Simulation summary

Ag<sub>2</sub>ScGe in P4/mmm, no. 123 / DFT (PBEsol) / ρλ figure of merit for basal-plane transport: 12.20 10⁻¹⁶ Ω m² / ρλ along the c-axis: 8.708 10⁻¹⁶ Ω m² / Poisson's ratio ν<sub>H</sub> in the Hill approximation: 0.349 / polycrystalline longitudinal sound velocity: 4.297 km s⁻¹ / polycrystalline shear wave velocity: 2.070 km s⁻¹ / Debye temperature Θ<sub>D</sub> from the average sound velocity: 266.3 K
Ti<sub>2</sub>Si<sub>2</sub>TeSe in P4mm, no. 99 / DFT (r2SCAN) (remark: doubtful: it relaxed to a cell whose proportions differ from the given one's by over 8%) / formation enthalpy: -0.80 eV/atom
Ga<sub>3</sub>Al<sub>2</sub>N<sub>2</sub>Sb<sub>3</sub> in I-4m2, no. 119 / DFT (PBEsol) / N(E) within ~0.2 eV of E<sub>F</sub>: 0.377 states/eV per atom
PdCoO<sub>2</sub> delafossite, biaxial ε<sub>∥</sub> = +1.6%, (10-10) plane / DFT (r2SCAN) / lowest ω<sub>opt</sub>(Γ) (< 0 if imaginary): 158.2 cm^-1
HfNbSi<sub>2</sub>C<sub>4</sub> in P3m1, no. 156 / r²SCAN+rVV10 / formation enthalpy: -0.11 eV/atom
MoSi<sub>2</sub>C<sub>3</sub> in I-4m2, no. 119 / DFT (r2SCAN) / mean atomic volume: 11.3 Å3/atom
RbKH<sub>2</sub>Cl<sub>4</sub> in I422, no. 97 / DFT (r2SCAN) / theoretical density: 2.231 g/cm3 / mean nearest-neighbour distance: 2.001 angstrom / a-axis length: 7.021 angstrom / c lattice constant: 8.107 angstrom / average distance from K to its 8 nearest neighbors: 3.336 angstrom / average distance from Rb to its 8 nearest neighbors: 3.336 angstrom
CsYHgF6 in P312 / GLLB-SC / calculated band gap: 6.60 eV
Zn<sub>2</sub>GeO<sub>4</sub> in Cmmm, no. 65, lattice fixed to that of Zn<sub>2</sub>SnO<sub>4</sub> / MACE-MPA-0 (machine-learned potential) (remark: without LO-TO splitting) / highest optical phonon frequency at Γ: 594 cm^-1 [measured: unstrained Zn2GeO4 (R-3): highest zone-centre phonon 802 cm⁻¹ (micro-Raman)]
LuSi in Cmcm / hybrid DFT (HSE06) (remark: doubtful) / Fermi velocity averaged over the Fermi surface: 6.311 10⁵ m/s
ScHfTaO<sub>6</sub> in P4<sub>2</sub>nm, no. 102, +3% uniaxial deformation along [100] / DFT (PBEsol) / calculated band gap: 3.39 eV
BeZnS<sub>2</sub> in Cm, no. 8 / DFT (r2SCAN) / formation enthalpy: -1.10 eV/atom